Computed values

TiNb2N3 in No. 12, (001) plane strained biaxially by -3.6% by DFT-PBE -> average DOS within approximately ±0.4 eV of the Fermi level 0.435 states/eV per atom, strain energy per atom 39.51 meV per atom, half-trace of the in-plane stress tensor (compression negative) -17.46 GPa
PZT 50/50 in No. 107 by DFT-PBEsol -> calculated E_g (direct) 2.613 eV
MoReS4 in No. 187 by PBE+D3(BJ) -> lattice parameter a 3.143 Å, c 11.93 Å, D_calc 6.673 g/cm^3, mean NN distance 2.398 Å, min. Mo–1NN distance 2.400 Å, maximum first-shell Mo–neighbour separation r_max 2.400 Å
Sr2Pb2O3S in No. 42, +1.6% biaxial strain parallel to (001), zero out-of-plane strain by HSE06@PBE -> calculated E_g (direct) 1.226 eV
Er2CuAl3 in R-3m, -0.8% uniaxial strain along [0001] by DFT (LDA) -> lattice parameter a 5.432 Å, c 12.58 Å, D_calc 7.426 g/cm^3, mean NN distance 2.767 Å, min. Cu–1NN distance 2.618 Å, maximum first-shell Cu–neighbour separation r_max 2.618 Å
Mg3Cd4SeTe6 in No. 8, (001) plane strained biaxially by +1% by optB86b-vdW -> calculated band gap 1.23 eV
InGa4AlSb6 in No. 8, (001) plane strained biaxially by -3% by DFT-PBE -> strain energy per atom 15.39 meV per atom, half-trace of the in-plane stress tensor (compression negative) -2.696 GPa
Ga5AlN6 in No. 157 by DFT (LDA) -> electron band mass 0.21 m_e
In4Se3S, 2D slab by PBE+D3(BJ) (remark: doubtful: it includes the strain energy of another functional's geometry) -> E_f -0.45 eV atom⁻¹
TiWC in P3m1, at 2.5 GPa by DFT-PBEsol -> average volume per atom 12.2 Å³ per atom
SbBPAs in No. 160 by DFT-r2SCAN -> average volume per atom 18.9 Å³ per atom
Sr2Fe2O5 in Ima2, spins alternating (100) planes by DFT-PBE -> highest spin moment of any atom 3.747 μB [expt.: Sr2Fe2O5 (Pnma): ordered moment 4.5 μB (for Fe, 77 K)]
hexagonal rhenium diboride, -2% axial strain in the [1-100] direction by DFT-r2SCAN -> average volume per atom 9.0 Å³ per atom [expt.: unstrained ReB2 (P63/mmc): volume 9.08 Å³/atom (diffraction)]
BiAsSeTe2 in No. 160, lattice fixed to that of BiSbSeTe2 by optB88-vdW (remark: without LO-TO splitting) -> highest phonon wavenumber at q = 0 (without LO–TO splitting) 171 cm⁻¹
MoC in P63/mmc by vdW-DF2 -> average DOS within approximately ±0.2 eV of the Fermi level 0.369 states/eV per atom
Mg3Zn3P4 in No. 215 by PET-OMat-S (machine-learned potential) -> average volume per atom 20.0 Å³ per atom